Simulation summary

When rhombohedral WS2 (+1.2% equibiaxial strain in (0001)) is calculated with HSE06+D3(BJ), the calculated band gap is 1.41 eV. Experimentally, unstrained WS2 (3R, R3m) has an optical gap of 2.07 eV.

When β-InCl is calculated with DFT (LDA), the calculated band gap is 0.57 eV.

We ran DFT (r2SCAN) on stannite-type InMn2CuSe4 and found that its calculated band gap is 1.19 eV.

When AlBN2 (Pm) (under 10 GPa) is calculated with TASK, the calculated band gap is 4.23 eV.

When PbSi5C6 (Pmm2) is calculated with DD-PBE0, the calculated band gap is 1.44 eV.

When BaSiN2 (I-42d) is calculated with DFT (PBEsol), the calculated band gap is 2.19 eV. As measured, BaSiN2 (Cmce) has an optical gap of 4.1 eV (roughly, at an unstated temperature).

When Al2Ir2La (I4/mmm) is calculated with HISS+SOC, the calculated band gap is 0.00 eV.

When NiAs-type MgTe ([1-100]–[11-20] shear strain: +1.5%) is calculated with DFT (PBEsol), the calculated band gap is 0.82 eV. As measured, unstrained MgTe (phase not stated) has a band gap of 3.49 eV.

When SnCu4 (I4/m) (+1.6% equibiaxial strain in (001)) is calculated with DFT (r2SCAN), the calculated band gap is 0.00 eV.

When MgSiP2 (Cm) is calculated with DFT (LDA) (remark: doubtful: the gap is so narrow that the bands may be crossed or inverted), the calculated band gap is 0.11 eV. When MgSiP2 (chalcopyrite, I-42d) is measured, the band gap is 2.34 eV (UV-vis-NIR transmittance).

We ran GW (G0W0@PBE) on Ca2AsP7 (P1) and found that its calculated band gap is 1.05 eV.

When GaAl3P2Bi2 (R3m) (-1.5% equibiaxial strain in (0001)) is calculated with hybrid DFT (HSE06), the calculated band gap is 0.00 eV.